{"formula": "1T-hafnium diselenide", "sg": "P-3m1, no. 164", "case": "-1.5% (0001) biaxial strain", "xc": "optB86b-vdW", "volume per atom [Å³ per atom]": 24}
{"formula": "Mg-Nd compound MgNd", "sg": "P4/mmm, no. 123", "experiment": "MgNd (Pm-3m): volume = 29.23 Å³/atom (diffraction)", "xc": "PET-OMat-S (machine-learned potential)", "volume per atom [Å³ per atom]": 29}
{"formula": "vanadium tungsten silicide (VWSi4)", "sg": "Cmmm, no. 65", "case": "+0.5% axial strain in the [100] direction", "xc": "GGA-PBEsol", "volume per atom [Å³ per atom]": 13}
{"formula": "vanadium molybdenum oxide (V3MoO6)", "sg": "R3, no. 146", "case": "+0.8% (0001) biaxial strain", "xc": "PET-OMat-S (machine-learned potential)", "volume per atom [Å³ per atom]": 11}
{"formula": "Sr2Hf2O5Te", "sg": "I422, no. 97", "xc": "PET-MAD-S 1.6 (machine-learned potential)", "volume per atom [Å³ per atom]": 17}
{"formula": "zirconium tin sulfide (ZrSnS4)", "sg": "P2/m, no. 10", "case": "under 0.5 GPa pressure", "xc": "DFT-LDA", "volume per atom [Å³ per atom]": 21}
{"formula": "Co-Cu compound CoCu", "sg": "C2/m, no. 12", "xc": "MACE-MPA-0 (machine-learned potential)", "volume per atom [Å³ per atom]": 11}
{"formula": "MoReS2Se2", "sg": "P-6m2, no. 187", "xc": "PBE+D3(BJ)+SOC", "volume per atom [Å³ per atom]": 18}
{"formula": "Ti-Pb compound Ti3Pb", "sg": "P63/mmc, no. 194", "xc": "GGA-PBEsol", "volume per atom [Å³ per atom]": 18}
{"formula": "Na2AuP", "sg": "Cmcm", "xc": "PET-OMAD-S (machine-learned potential)", "volume per atom [Å³ per atom]": 21}
{"formula": "hafnium disulphide", "sg": "P63mc, no. 186", "xc": "r2SCAN+rVV10", "volume per atom [Å³ per atom]": 23}
{"formula": "TaV2 Laves phase", "sg": "Fd-3m, no. 227", "case": "+2% axial strain in the [001] direction", "experiment": "unstrained TaV2 (Fd-3m): volume = 15.29 Å³/atom (diffraction)", "xc": "AM05", "volume per atom [Å³ per atom]": 15}